Calculated properties

K2PtBr4 (P4/mmm), Te substituting for Br, 1 in 16; r²SCAN (remark: doubtful); calculated maximum gap around the Fermi energy: 0.568 eV
KBiSeTe (R3m, no. 160); GGA-PBEsol; calculated maximum gap around the Fermi energy: 1.196 eV; calculated energy separation between the highest filled and lowest empty states: 1.196 eV
GeSi3 (Cmcm, no. 63), C incorporated on the Ge sublattice, doped at 1 in 8, biaxially strained by +2.4% in the (010) plane; HSE; calculated maximum gap around the Fermi energy: 0.287 eV; calculated energy separation between the highest filled and lowest empty states: 0.287 eV
HfSnO4 (I-4m2), Sc substituting for Hf, 1 in 5; HSE; calculated maximum gap around the Fermi energy: 4.507 eV; calculated energy separation between the highest filled and lowest empty states: 0.000 eV; M_tot per cell: 1 μ_B; largest atomic spin magnetic moment: 0.232 μ_B
CdGa2SnO6 (C2/c, no. 15); r2SCAN+D3(BJ)-ATM; calculated maximum gap around the Fermi energy: 2.204 eV; calculated energy separation between the highest filled and lowest empty states: 2.204 eV
CsPSSe2 (Immm, no. 71), I incorporated on the Se sublattice, 1 of 16 replaced; HSE; calculated maximum gap around the Fermi energy: 1.220 eV; calculated energy separation between the highest filled and lowest empty states: 0.000 eV
K4CdCl6 (R-3c); HSE; calculated maximum gap around the Fermi energy: 5.574 eV; calculated energy separation between the highest filled and lowest empty states: 5.574 eV
Ga3Al2BAs6 (C2), neutral Al vacancy (site 1 of 2), 72-atom cell; rev-vdW-DF2; calculated maximum gap around the Fermi energy: 0.693 eV; calculated energy separation between the highest filled and lowest empty states: 0.000 eV
InAl3P4 (P-4m2, no. 115), Hg incorporated on the Al sublattice (site 1 of 2), 1 of 12 replaced; r²SCAN; calculated maximum gap around the Fermi energy: 1.705 eV; calculated energy separation between the highest filled and lowest empty states: 0.000 eV
K2AcLaS4 (P2/m), Zr substituting for La, 1 in 4; DD-PBE0; calculated maximum gap around the Fermi energy: 2.692 eV; calculated energy separation between the highest filled and lowest empty states: 1.227 eV; M_tot per cell: 1 μ_B; largest atomic spin magnetic moment: 0.560 μ_B
Zn3Mo2O9 (P2_1/m, no. 11); LDA; calculated maximum gap around the Fermi energy: 3.039 eV; calculated energy separation between the highest filled and lowest empty states: 3.039 eV
molybdenum trioxide-II (P2_1/m, no. 11), Lu incorporated on the Mo sublattice, 1 of 8 replaced; HSE; calculated maximum gap around the Fermi energy: 2.280 eV; calculated energy separation between the highest filled and lowest empty states: 2.280 eV; M_tot per cell: 3 μ_B; largest atomic spin magnetic moment: 1.562 μ_B; vs experiment: undoped MoO3 (orthorhombic layered, Pnma): band gap = 3.0 eV